Calculated properties

Pr4O4Se3 in Amm2 by DFT-PBE (remark: 4f moments left out) → total magnetic moment per atom 0.00 μ_B/atom
tetragonal CsInBr4 in I4_1/a by r2SCAN+rVV10 → total magnetic moment per atom 0.00 μ_B/atom
monoclinic SbAsO4 in C2/c by r2SCAN+D4 → total magnetic moment per atom 0.00 μ_B/atom
orthorhombic GdPt2Au2 in Cmmm by DFT (r2SCAN) → total magnetic moment per atom 0.00 μ_B/atom
tetragonal Co2I3Cl in I4_1/acd by r2SCAN+rVV10 → total magnetic moment per atom 0.00 μ_B/atom
orthorhombic MnRuAs in Ima2 by DFT (r2SCAN) → total magnetic moment per atom 1.36 μ_B/atom; vs expt.: MnRuAs (P-62m): net moment 1.32 μB/atom (from the saturation magnetisation)
monoclinic rubidium carbonate in P2_1/c by DFT (r2SCAN) → total magnetic moment per atom 0.00 μ_B/atom
rhombohedral Cs2NaIrF6 in R-3m by r2SCAN+rVV10 → total magnetic moment per atom 0.00 μ_B/atom
tetragonal LiAgTa2O6 in I4/mmm by DFT (r2SCAN) → total magnetic moment per atom 0.00 μ_B/atom
hexagonal BeB2N2 in P6_3/mmc by DFT (r2SCAN) → total magnetic moment per atom 0.00 μ_B/atom
tetragonal AgMnTe2 in P4/mmm by r2SCAN+rVV10 (remark: the magnetic order is undecided) → total magnetic moment per atom 0.00 μ_B/atom
Sc2Ti3Te4 in C2/m by DFT-PBEsol → total magnetic moment per atom 0.00 μ_B/atom
orthorhombic ReMnSi in Pnma by DFT (r2SCAN) → total magnetic moment per atom 0.00 μ_B/atom
monoclinic Cs2NiI4 in P2_1/m by r2SCAN+rVV10 → total magnetic moment per atom 0.00 μ_B/atom
SrEu2F6 in Immm by DFT (r2SCAN) (remark: the magnetic order is undecided) → total magnetic moment per atom 1.56 μ_B/atom
rhombohedral CsNa3Th2F12 in R3 by DFT (r2SCAN) → total magnetic moment per atom 0.00 μ_B/atom
Cs2MgMnF6 in P-6m2 by r2SCAN+U → total magnetic moment per atom 0.00 μ_B/atom
tetragonal Li2LaAg2 in I4/mmm by DFT (r2SCAN) → total magnetic moment per atom 0.00 μ_B/atom
trigonal potassium aluminum tungstate in P-3m1 by DFT (r2SCAN) → total magnetic moment per atom 0.00 μ_B/atom
Nb2AlN in P-3m1 by DFT (r2SCAN) → total magnetic moment per atom 0.00 μ_B/atom
trigonal VReCl6 in P-31m by DFT (r2SCAN) → total magnetic moment per atom 0.00 μ_B/atom
RbScBr3 in P63/mmc by DFT (r2SCAN) → total magnetic moment per atom 0.02 μ_B/atom
orthorhombic SrNiMnN2 in Pmmn by DFT (r2SCAN) → total magnetic moment per atom 0.00 μ_B/atom
trigonal Li13Al2Si3 in P-3m1 by DFT-PBE → total magnetic moment per atom 0.00 μ_B/atom
triclinic In2Hf5O13 in P1 by DFT-PBE → total magnetic moment per atom 0.00 μ_B/atom
RbCaAsO4 in Cmcm by DFT (r2SCAN) → total magnetic moment per atom 0.00 μ_B/atom
CaWO4 in I41/a by r2SCANh → total magnetic moment per atom 0.00 μ_B/atom
K2AgPtO4 in Cmmm by DFT (r2SCAN) → total magnetic moment per atom 0.00 μ_B/atom
CoGeO3 in R-3 by r2SCAN+U → total magnetic moment per atom 0.00 μ_B/atom
TiGeBr6 in C2 by HSE06+D3 → total magnetic moment per atom 0.00 μ_B/atom
orthorhombic Cr2NF3 in Imm2 by r2SCAN+U → total magnetic moment per atom 1.00 μ_B/atom
orthorhombic germanium dibromide in Pmn2_1 by r2SCAN+rVV10 → total magnetic moment per atom 0.00 μ_B/atom